Calculated properties

Crystal  Space group  Case  Method  Remark  Volume per atom [Å3/atom]  experimental value
tetragonal AgGaGeO₄  I4̄, No. 82  -  MACE-MPA-0 (machine-learned potential)  -  15.5  -
ZrTi2Ag3Zn3In3  Cmm2  -  HSE06  -  18.1  -
rutile-type IrO₂  -  +1% uniaxial strain parallel to [110]  r²SCAN  -  10.7  unstrained IrO2 (P42/mnm): volume 10.68 Å³/atom (diffraction)
tetragonal Hf₂IrPtCu₂Al₂  P4̄m2, No. 115  -  PBEsol  -  15.3  -
tetragonal CoNiZn₂  P4/mmm, No. 123  -  HSE06  -  12.5  -
CdAl2SeTe3  P1  -  LDA  -  29.3  -
Ba2NBr  R-3m  -  PBEsol  -  28.2  -
tetragonal ErLuV₂O₈  I4̄, No. 82  -  HSE06  -  11.5  -
GaAlB2N4  R3m  at 5 GPa  optB86b-vdW  -  8.3  -
tetragonal ordered Ba₀.₂₅Ca₀.₇₅Se  P4/mmm, No. 123  at a pressure of 8 GPa  AM05  -  25.2  -
tetragonal MoCu₆Al  P4/mmm, No. 123  -  HSE06  -  12.8  -
cubic CaMg₃Se₄  Pm3̄m, No. 221  -  LDA  -  21.3  -
AlN  Fm-3m  -  r²SCAN  -  8.2  AlN (P63mc): volume 10.43 Å³/atom (diffraction)
cubic Ba₂AuAs  Fm3̄m, No. 225  -  PBEsol  -  30.3  -
tetragonal LaYSbO₂  I4mm, No. 107  -  r²SCAN  -  21.3  -
trigonal ordered Ba₀.₅Ca₀.₅CuP  P3̄m1, No. 164  -  r²SCAN  -  20.7  -
tetragonal ordered BaI₀.₅Br₁.₅  P4̄m2, No. 115  -  r²SCAN  -  40.9  -
orthorhombic SrNi₂Zn₂  Fmmm, No. 69  -  HSEsol  -  17.0  -
trigonal HgCu₂S₂Te  P3m1, No. 156  -  PET-MAD-S 1.6 (machine-learned potential)  -  22.1  -
tetragonal Pt₂Pd  I4/mmm, No. 139  -  SCAN+rVV10  -  14.7  -
rhombohedral LiLa₂FeO₆  R3̄, No. 148  -  MACE-MPA-0 (machine-learned potential)  not the ground state  11.9  -
tetragonal Mo₃Pt₂Cu₃  P4̄m2, No. 115  -  PBEsol  -  13.9  -
CaGa2  P63/mmc  -  PET-OMAD-S (machine-learned potential)  -  20.4  -
monoclinic ordered Hg₀.₂₅Zn₀.₇₅Te  Cm, No. 8  -  PET-OMAD-S (machine-learned potential)  -  29.6  -